Calculated properties

iron nickel antimonide Fe3Ni3Sb4 in Pm; r2SCAN+rVV10 (remark: the magnetic order is undecided); magnetization M: 0.79 Bohr magnetons per atom
manganese scandium thorium oxide MnScThO5 in I4mm; r2SCAN+U; atomic volume: 12.2 Å3/atom
niobium vanadium silicide NbV2Si in P42/mmc, (211) facet; r2SCAN; γ_surf: 2.29 J/m^2
yttrium tin telluride Y2Sn2Te in Amm2; r2SCAN; calculated density: 6.41 g/cm^3; cohesive energy: 4.43 eV per atom; total DOS at the Fermi energy: 0.434 per eV per atom
vanadium oxide V5O6 in R-3; r2SCAN+U; magnetization M: 0.00 Bohr magnetons per atom
NiRh4In3 in Im-3m, (211) surface; PBEsol; γ_surf: 1.83 J/m^2
BaSO4 in I41/amd; r2SCAN; atomic volume: 14.4 Å3/atom [lab value: BaSO4 (Pnma): volume 14.44 Å³/atom (diffraction)]
strontium tantalum phosphide Sr2TaP2 in C2/m; r2SCAN; atomic volume: 27.6 Å3/atom
CrSb2O7 in C2/c; r2SCAN+U+rVV10 (remark: the magnetic order is undecided); magnetization M: 0.20 Bohr magnetons per atom
intermetallic CaNb6Ga in I4/mmm; r2SCAN; magnetization M: 0.00 Bohr magnetons per atom
intermetallic Ti3Nb2Mn6Sn in P-3m1; r2SCAN; magnetization M: 0.00 Bohr magnetons per atom
CaPtOF2 in Pmn21; r2SCAN; formation enthalpy: -2.66 eV per atom
titanium manganese nitride Ti2MnN in P63/mmc; r2SCAN; shear modulus G: 103 GPa; modulus of elasticity: 245 GPa
strontium chromium osmium oxide Sr2CrOsO6 in R-3, (02-21) facet; r2SCAN+U (remark: may be polar); γ_surf: 1.52 J/m^2
AgHgSe2 in R-3m; r2SCAN+rVV10; structural energy difference, chalcopyrite-type minus given structure: 46 meV/atom
KFeMoO5 in Pnna; r2SCAN; magnetization M: 0.00 Bohr magnetons per atom
strontium vanadium antimonide SrV3Sb4 in Fmmm; PBEsol; formation enthalpy: -0.37 eV per atom
manganese aluminum arsenide Mn3AlAs3 in P63mc; r2SCAN+rVV10; calculated density: 4.96 g/cm^3; decomposition energy ΔE_d (compound minus competing phases): 117 meV/atom; cohesive energy: 3.68 eV per atom; total DOS at the Fermi energy: 0.14 per eV per atom
lanthanum vanadium telluride La2VTe5 in Pbam; r2SCAN+rVV10; formation enthalpy: -1.30 eV per atom
sodium zinc tin oxide Na2ZnSnO4 in I-42m, (110) facet; r2SCAN; ionization potential: 4.86 eV
Be2SiO4 in Pmn21; r2SCAN; atomic volume: 8.8 Å3/atom [lab value: Be2SiO4 (R-3): volume 8.85 Å³/atom (diffraction)]
SrLuCuFeO5 in P4mm; r2SCAN+U; atomic volume: 12.2 Å3/atom
Cs2Au2Sn in I41/amd, (110) surface; r2SCAN; γ_surf: 0.19 J/m^2
zinc iron oxide Zn2Fe7O12 in C2/m; r2SCAN+U; atomic volume: 10.7 Å3/atom
barium zirconium selenide BaZrSe3 in Pnma; DD-r2SCANH with spin-orbit coupling; computed band gap: 1.31 eV
Pb2TiO6 in P321; r2SCAN+rVV10; calculated density: 8.28 g/cm^3; decomposition energy ΔE_d (compound minus competing phases): 21 meV/atom; cohesive energy: 4.93 eV per atom
intermetallic CoPdZn2 in Fm-3m; r2SCAN; atomic volume: 13.2 Å3/atom
Sr2SnWO6 in P-62c; r2SCAN; atomic volume: 13.2 Å3/atom
orthorhombic NiGe in Pnma, reaction: uptake_S; the RPA on a reaction (on r2SCAN's orbitals); energy released on reaction with solid S (RPA): 0.68 eV per S atom
yttrium platinum oxide Y2PtO5 in C2/m; r2SCAN; formation enthalpy: -2.67 eV per atom
tungsten rhenium osmium carbide WRe4OsC4 in P-6m2; r2SCAN; magnetization M: 0.00 Bohr magnetons per atom
tantalum iron silicide TaFeSi in Pnma; PBEsol; shear modulus G: 130.5 GPa; modulus of elasticity: 334 GPa